Calculated properties

Calculations on an isolated sheet of ScInSb₂Te₆ with DFT (PBE) (remark: doubtful) yield an electron affinity of 4.85 eV.
With DFT-LDA, we obtain for hexagonal KHgAs [P6₃/mmc, hexagonal] a volume of 26.4 Å³/atom. In the lab, KHgAs (P63/mmc) shows a volume of 29.24 Å³/atom (diffraction).
Calculations on fcc elemental silver with DFT (PBE) yield a volume of 17.8 Å³/atom. When it is measured, the volume is 16.87 Å³/atom (diffraction).
With DFT (PBEsol), we obtain for trigonal CoNiCu₂ [P3m1, trigonal] (-2.4% (0001) biaxial strain) a volume of 10.5 Å³/atom.
With HSE06 hybrid DFT, we obtain for monoclinic In₅GaAs₆ [Cm, monoclinic] (+3.6% (001) biaxial strain) (remark: doubtful: the step to a band edge, which was taken from another method's bands, may not hold here) a calculated smallest direct gap of 0.261 eV.
With DFT (PBE), we obtain for MnP-type nickel monosilicide (-1.2% strain applied along the [001] axis) a longest distance from Ni to its first shell of neighbours of 2.684 Å and a mean transverse strain of 0.407 %.
With DFT-LDA, we obtain for tetragonal copper(II) oxide [P4₂/mmc, tetragonal] (-2.25% (001) biaxial strain) a volume of 10.1 Å³/atom. Measurements on unstrained CuO (C2/c) find a volume of 10.13 Å³/atom (diffraction).
With PET-OMAD-S (machine-learned potential), we obtain for monoclinic GeSi₅N₈ [Pm, monoclinic] (+3% strain applied along the [010] axis) an energy relative to the unstrained cell of 12.30 meV/atom and a uniaxial stress, positive in tension of 12.17 GPa.
Calculations on MgCdZn4O6 [Cm] with SevenNet-l3i5+D3(BJ) (machine-learned potential) yield a volume of 12.8 Å³/atom.
Calculations on rhombohedral sodium bismuth sulfide [R3̄m, rhombohedral] (+2% strain applied along the [112̄0] axis) with DFT (PBE) yield an energy relative to the unstrained cell of 2.120 meV/atom and a uniaxial stress, positive in tension of 1.383 GPa.
With HSE06 hybrid DFT, we obtain for tetragonal BaAl₂ZrO₆ [P4/mmm, tetragonal] a calculated smallest direct gap of 3.476 eV.
With DFT (PBEsol), we obtain for aragonite-type strontium carbonate (remark: doubtful) a hole mass (harmonic mean over directions) of 1.897 m_e.
With DFT (PBEsol), we obtain for MnSn2 [I4/mcm] (-2.25% biaxial strain in the (100) plane) a volume of 18.1 Å³/atom. In the lab, unstrained MnSn2 (I4/mcm) shows a volume of 19.94 Å³/atom (157 K, diffraction).
With DFT (PBEsol), we obtain for L12 Ni₃Au a density of states within about 0.2 eV of the Fermi level of 1.685 states/eV per atom, a spin polarisation near the Fermi level of -79.42 % and a largest spin moment on one atom of 0.506 μB.
Calculations on cubic CoTiF₆ [Fm3̄m, cubic] with DFT-LDA (remark: not the ground state) yield a density of states within about 0.2 eV of the Fermi level of 0.794 states/eV per atom, a spin polarisation near the Fermi level of -100 % and a largest spin moment on one atom of 2.780 μB.
Calculations on orthorhombic Mg₃Hf₂O₇ [Cmc2₁, orthorhombic] (+4.5% (001) biaxial strain) with DFT (PBEsol) yield an energy relative to the unstrained cell of 33.90 meV/atom and a mean in-plane stress, positive in tension of 9.533 GPa.
Calculations on tetragonal HfCo₄Al₈ [I4/mmm, tetragonal] with MACE-MPA-0 (machine-learned potential) yield a bulk modulus of 140 GPa.
With DFT (PBE), we obtain for ScBa2TaO6 [P4/mmm] (P4/mmm order with 33% unlike pairs) a volume of 14.4 Å³/atom.
Calculations on an isolated sheet of boron nitride (in-plane strain: +2.25%, biaxial) with DFT (PBE) (remark: without LO-TO splitting) yield a top optical phonon of 1224 cm-1.
With DFT (PBEsol), we obtain for h-tungstic oxide [P6/mmm, hexagonal] an energy of formation of -2.19 eV/atom. Experimentally, WO3 (P21/c) has a formation enthalpy of -842.9 kJ/mol, or -2.184 eV/atom.
Calculations on Al4Se3S [P3m1] with PBE+D3(BJ) yield an energy of formation of -0.71 eV/atom.
With r2SCAN meta-GGA, we obtain for rock-salt SnSe [Fm-3m] (+1% biaxial strain in the (001) plane) an energy relative to the unstrained cell of 2.302 meV/atom and a mean in-plane stress, positive in tension of 1.391 GPa.
With DFT (PBEsol), we obtain for cubic CeZrNi₄ [F4̄3m, cubic] (+3% strain applied along the [111] axis) a lattice constant a of 7.009 Å, a density of 8.998 g/cm³, a mean distance to the nearest neighbour of 2.594 Å, a shortest distance from Ce to its first shell of neighbours of 2.874 Å, a longest distance from Ce to its first shell of neighbours of 3.070 Å and a mean transverse strain of -0.844 %.
With DFT (PBE), we obtain for an isolated sheet of CoCrS₂Br₂ a net moment of 0.49 μB/atom.